Computed values

Within DFT-PBE, Cd3ZnS2Se2 (Cmm2) is found to have a computed minimum direct band gap of 0.952 eV.
Within GLLB-SC, a sheet of BiScSe2Te is found to have a computed minimum direct band gap of 2.867 eV.
Within HSE06@PBE, ordered Cd0.8Hg0.2Te (P3m1) is found to have a computed minimum direct band gap of 0.893 eV. Experimentally, Cd0.8Hg0.2Te (alloy, F-43m) has a band gap of 1.05 eV (300 K, optical transmission).
A 2D form of Bi2InSb3S9 was studied in r²SCAN+rVV10, where its computed minimum direct band gap equals 1.209 eV.
Within optB88-vdW, rock-salt tin telluride (remark: doubtful: the gap is so narrow that the bands may be crossed or inverted) is found to have a computed minimum direct band gap of 0.132 eV. When it is measured, the band gap is 0.18 eV (NaCl type, at L).
Within DFT-HSE06, ordered Hf0.25Ti0.25Zr0.5O2 (I-42m) (biaxial ε∥ = +1.5%, (110) plane) is found to have a computed minimum direct band gap of 5.197 eV.
K3Cl2I (P-6m2) (at 2 GPa) was studied in GW (G0W0 from LDA), where its computed minimum direct band gap equals 5.609 eV.
ordered AlP0.8Sb0.2 (I-4) was studied in DFT-PBE, where its computed minimum direct band gap equals 1.669 eV.
Ga3AlN4 (P3m1) (+1.2% biaxial strain in the (10-10) plane) was studied in HSE06@PBE, where its computed minimum direct band gap equals 3.431 eV. Measurements on Ga3AlN4 (alloy, P63mc) find a band gap of 3.95 eV (film, 106 nm, 300 K, spectroscopic ellipsometry).
A sheet of Pb2SSe (+2% biaxial strain in its plane) was studied in DFT-HSE06, where its computed minimum direct band gap equals 1.948 eV.
YLuAl2O6 (I-42m) (at 15 GPa) was studied in PBE0@PBE, where its computed minimum direct band gap equals 6.370 eV.
ordered GaP0.5As0.5 (P3m1) (biaxial ε∥ = +1.5%, (0001) plane) was studied in GLLB-SC, where its computed minimum direct band gap equals 1.300 eV. Experimentally, GaP0.5As0.5 (alloy, F-43m) has a smallest direct gap of 2.04 eV (polycrystal, 1e+17 carriers per cm³, 300 K, electroreflectance).
Ca3In2As4 (Pnnm) was studied in DFT-PBE, where its computed minimum direct band gap equals 0.250 eV.
Within DFT-PBE, ScTaO4 (Pnc2) (-0.8% uniaxial strain along [001]) is found to have a computed minimum direct band gap of 3.510 eV.
Within DFT-HSE06, layered perovskite LiLaTiO4 (biaxial ε∥ = -1.5%, (001) plane) is found to have a computed minimum direct band gap of 4.077 eV.
ordered InSe0.75S0.25 (P3m1) was studied in HSE06@PBE, where its computed minimum direct band gap equals 1.024 eV.
Within HSEsol, ordered BaZr0.5Ti0.5O3 (Imm2) (in the Pb2ZrTiO6 lattice) is found to have a computed minimum direct band gap of 3.697 eV.
Within DFT (LDA), lithium zinc antimonide (P63mc) (+2.4% uniaxial deformation along [010], cell otherwise fixed) is found to have a computed minimum direct band gap of 0.227 eV.
Within HSE06@PBE, germanium dioxide (C2) is found to have a computed minimum direct band gap of 5.461 eV. In the lab, GeO2 (rutile, P42/mnm) shows a band gap of 4.68 eV.
rock-salt ZnO (Fm-3m) (+4.5% shear strain between [110] and [001]) was studied in HSE06@PBE, where its computed minimum direct band gap equals 3.215 eV. Experimentally, unstrained ZnO (wurtzite, P63mc) has a band gap of 3.37 eV (bulk).
ordered Ba0.5Sr0.5ZrO3 (Pmm2) was studied in DFT (LDA), where its computed minimum direct band gap equals 3.291 eV.
Y2GeSiO7 (Pm) (+2% biaxial strain in the (001) plane, other dimensions held) was studied in HSE06@PBE, where its computed minimum direct band gap equals 5.874 eV.
Within WC, ordered ScIn0.5Ga0.5O3 (P-3m1) is found to have a computed minimum direct band gap of 1.897 eV.
Within DFT-r2SCAN, ordered Sc0.4In0.4Al0.2N (C2/m) ([010] axis strained uniaxially by +1.5%) is found to have a computed minimum direct band gap of 2.021 eV.
Within GW (G0W0 from PBE), In2AlAs3 (P3m1) is found to have a computed minimum direct band gap of 0.838 eV.
gamma-copper(I) iodide (biaxial ε∥ = -1%, (111) plane) was studied in rSCAN, where its computed minimum direct band gap equals 1.541 eV. Experimentally, unstrained CuI (γ, zincblende, F-43m) has a band gap of 3.12 eV (0 K, direct).
ordered Ba0.5Sr0.5Cl2 (P4/mmm) was studied in HSE06@PBE, where its computed minimum direct band gap equals 6.499 eV.
Within GW (G0W0 from PBEsol), 2H-CuAlO2 (P63/mmc) is found to have a computed minimum direct band gap of 3.100 eV.
rutile NiF2 (P42/mnm) (+1.6% biaxial strain in the (001) plane) was studied in PBEsol+U, where its computed minimum direct band gap equals 4.639 eV. When unstrained NiF2 (P42/mnm) is measured, the band gap is 9.0 eV.
Within HSE06@PBE, Mg3Zn2CdO6 (Pm) is found to have a computed minimum direct band gap of 2.789 eV.
HfZrTiGeO8 (I-4) (+3% biaxial strain in the (001) plane) was studied in rSCAN, where its computed minimum direct band gap equals 3.396 eV.
Within GFN1-xTB (tight binding), GeSi2N4 (P21/m) (biaxial ε∥ = -3.6%, (001) plane) is found to have a computed minimum direct band gap of 3.961 eV.